First-principles data

CsCl-type ruthenium monosilicide(110) (Pm-3m), 10.3 Å film by DFT-PBEsol => density of states within about 0.2 eV of the Fermi energy 0.348 states/eV per atom
tantalum disulphide (TaS2) (R-3m) by PBE+D3(BJ) => cell volume per atom 19.0 Å^3/atom [experimental value: TaS2 (Fmm2): volume = 35.06 Å³/atom (diffraction)]
TiGeSi (F222), (110) surface, 8.5 Å film by MACE-MPA-0 (machine-learned potential) => surface energy per unit area 1.93 J/m²
Pt2GeSi(100) (Pmn21), 3.7 Å film by DFT-PBE => average nearest-neighbor distance ⟨d_NN⟩ 2.471 Å, film thickness (nucleus to nucleus) 2.999 Å, shortest interatomic distance 2.434 Å
MgZnTe2(11-20) (R3m), 6.6 Å film by PBE0@PBE => E_vac − E_CBM 3.04 eV
HfZr5N4 (Pm) by rSCAN (remark: doubtful: it includes the strain energy of another functional's geometry) => ΔE_f -1.66 eV/atom
PdNiSi2 (Pmn21), neutral Si vacancy (site 1 of 2), 32-atom cell by DFT-r2SCAN => density of states within about 0.4 eV of the Fermi energy 0.257 states/eV per atom
Ti2CN (R-3m) by vdW-DF2 => density of states within about 0.2 eV of the Fermi energy 0.352 states/eV per atom, Fermi-surface average of v_F 5.656 10⁵ m/s
Mg2GeSiN4 (Pc), neutral Si antisite on the Ge site, 32-atom cell, from the pure elements by DFT-PBE (remark: doubtful: it includes the strain energy of another functional's geometry) => formation enthalpy -2.87 eV
In2Bi (P-6m2), (11-20) surface, 13.6 Å film by DFT-PBEsol => work function 3.93 eV
Co2NiAl(100) (I4/mmm), 5.3 Å film by MEAM (force field) => surface energy per unit area 2.21 J/m²
cubic zinc monosulfide(110), 7.6 Å film by HSE06@PBE => calculated minimum vertical band gap 3.679 eV [experimental value: bulk ZnS (zincblende, F-43m): band gap = 3.7 eV (300 K)]
BaSr2Co3O6 (C2) by DFT-PBE => magnetic moment per atom 0.75 μB per atom
B20 CoSi (P213), (001) surface, 4.4 Å film by DFT (LDA) => work function 4.85 eV [experimental value: CoSi (P213): work function = 4.87 eV (polycrystal)]
PtSeTe (P3m1), neutral Se antisite on the Pt site, 27-atom cell, from the pure elements by DFT-PBEsol => formation enthalpy 1.44 eV
Ba2Mg3HfZrCo2 (Pm) by DFT-r2SCAN (remark: doubtful: it includes the strain energy of another functional's geometry) => ΔE_f 0.21 eV/atom
CeB6 (Pm-3m) by r2SCAN+rVV10 => density of states within about 0.4 eV of the Fermi energy 0.623 states/eV per atom, highest spin moment of any atom 0.728 Bohr magnetons [experimental value: ordered moment = 0.7 μB (CaB6 type, for Ce, 1.3 K)]
tetragonal strontium tungsten oxide(001), 5.9 Å film by WC => ionisation energy 6.74 eV
MoO2Br2, Cl substituting for O (site 2 of 2) in a sheet, 25% Cl by DFT-PBE => E_vac − E_CBM 5.62 eV
Zr3SnSi4S2O14 (Pm) by DFT-r2SCAN (remark: doubtful) => harmonic average of the effective mass of holes over crystal directions 1.541 m₀
Cd4Se2STe (Pmm2) by PET-MAD-S 1.6 (machine-learned potential) => cell volume per atom 29.4 Å^3/atom
Ti2SiGe(100) (C2/m), 6.5 Å film by DFT (LDA) => density of states within about 0.2 eV of the Fermi energy 0.732 states/eV per atom
MgZnO2 (Cm), Y at the Mg position (site 1 of 2), 1 in 9 by DFT-r2SCAN => substitutional energy -0.15 eV
Cd2Hg2S3Se (P3m1), (11-20) surface, 8.5 Å film by DFT-PBEsol => E_vac − E_CBM 4.67 eV